First-principles data

formula  symmetry  system  functional  result  experimental value
MgAg2In  Fm-3m, No. 225  -  AM05  density of states within about 0.2 eV of the Fermi energy 0.205 states/eV per atom; Fermi velocity averaged over the Fermi surface 14.20 10⁵ m/s  -
YMg2Si2  C2/m  -  LDA+SOC  density of states within about 0.2 eV of the Fermi energy 0.402 states/eV per atom  -
Sn2CGe  P6_3mc, No. 186  -  LDA  density of states within about 0.2 eV of the Fermi energy 0.158 states/eV per atom  -
Ti2WAl  P4/mmm, No. 123  -  WC  density of states within about 0.2 eV of the Fermi energy 0.606 states/eV per atom; Fermi velocity averaged over the Fermi surface 3.876 10⁵ m/s  -
fct CoPt  -  under uniaxial strain of -2.4% in the [110] direction  r2SCAN  density of states within about 0.2 eV of the Fermi energy 0.769 states/eV per atom; Fermi velocity averaged over the Fermi surface 4.827 10⁵ m/s; spin polarisation of the electronic states near the Fermi level -63.41 %; max. atomic spin moment m_s 2.207 Bohr magnetons; ΔE vs. the undeformed cell 2.256 meV atom⁻¹; σ_uniaxial (tensile > 0) -0.458 GPa  CoPt (P4/mmm): ordered moment 1.7 μB (for Co, on a powder)
HfTiNbAu  P4mm, No. 99  -  PBEsol+SOC  density of states within about 0.2 eV of the Fermi energy 1.004 states/eV per atom; Fermi velocity averaged over the Fermi surface 3.527 10⁵ m/s  -
La2CuSi  Fm-3m, No. 225  -  r2SCAN  density of states within about 0.2 eV of the Fermi energy 0.858 states/eV per atom; Fermi velocity averaged over the Fermi surface 2.704 10⁵ m/s; direction-averaged ω_p 3.121 eV; directionally averaged resistivity–mean free path product 19.73 10⁻¹⁶ Ω m²  -
HfMoGe4  C2/m, No. 12  -  r2SCAN  density of states within about 0.2 eV of the Fermi energy 0.290 states/eV per atom  -